DFT results

SevenNet-l3i5+D3(BJ) (machine-learned potential) predicts that BiSbTe3 (R3m) has a K_0 of 37 GPa.

rev-vdW-DF2 predicts that h-BN (at a pressure of 2 GPa) has a K_0 of 156 GPa. Measurements on BN (hexagonal layered, AA' stacking, P63/mmc) at ambient pressure find a bulk modulus of 25.6 GPa.